Calculated properties

[DFT (PBEsol)] monoclinic CoPb₂TeO₆ in C2/m, monoclinic, neutral vacancy on the Pb sublattice, 30-atom supercell: calculated gap between filled and empty levels = 0.000 eV
[HISS] Ga₂GeSe in I4̄2d, tetragonal, (110)-oriented surface, film 6.1 angstroms in thickness: electron affinity = 4.45 eV
[rMS-RPBEl] SnFe₂SrBa₂O₉ in P3̄m1, trigonal (remark: doubtful: it includes the strain energy of another functional's geometry): formation energy = -1.86 eV/atom
[vdW-DF-C09] MnCa₂I₆, Te-for-I substitution in a sheet, on 1 of 24 sublattice sites: calculated widest gap near the Fermi level = 0.998 eV, calculated gap between filled and empty levels = 0.478 eV
[r2SCAN+D3(BJ)] Sn₃Zr₂S₅Se₅ in P3m1, trigonal, Cl-for-S substitution (site 3 of 5), on 1 of 15 sublattice sites: substitution energy = -0.22 eV
[r2SCAN+D3(BJ)] ZrTaSn2S8 in P2/m, In substituting for Sn (site 2 of 2), 1 in 4: substitution energy = 0.08 eV
[r2SCAN+rVV10] Sr2FeNiO6 in Fm-3m (remark: doubtful): spin polarisation near the Fermi level = -17.59 %
[DFT (PBEsol)] Mg6Ir2Ag in P-3m1, Cd substituting for Mg (next to 4 Ir and 10 Mg), 1 in 24: substitution energy = 0.08 eV
[TASK] ScAgP2Se6 in P-31c, sheet, 4 layers (remark: doubtful: the cell may not be fully relaxed): ionization energy = 5.95 eV
[PBE0] hexagonal CrSi₂, Hf-for-Cr substitution, on 1 of 9 sublattice sites (remark: doubtful): calculated widest gap near the Fermi level = 0.425 eV, calculated gap between filled and empty levels = 0.425 eV; vs observed: undoped CrSi2 (hexagonal C40, P6222): band gap = 0.4 eV (quoted from earlier experiments)
[r2SCAN meta-GGA] ZnRh₅W₄ in P4/mmm, tetragonal, (101)-oriented surface, film 5.4 angstroms in thickness: density of states within about 0.2 eV of the Fermi level = 0.887 states/eV per atom
[r2SCAN+D3(BJ)-ATM] RhRuZrMg in F4̄3m, cubic (remark: doubtful: it includes the strain energy of another functional's geometry): formation energy = -0.61 eV/atom
[PBE0] AlInO₃ in R3, rhombohedral: calculated widest gap near the Fermi level = 5.062 eV, calculated gap between filled and empty levels = 5.062 eV
[r2SCAN meta-GGA] TiBaO₃ in P2₁/m, monoclinic, (001)-oriented surface, film 6.3 angstroms in thickness: surface energy = 0.40 J/m2
[DFT (PBEsol)] Rh2Pt4In3Sn5 in Pm: volume = 20.4 Å³/atom
[rVV10] Sn₂ZrS₂Se₄ in C2/m, monoclinic, nanosheet, 1 layer thick: formation energy = -0.56 eV/atom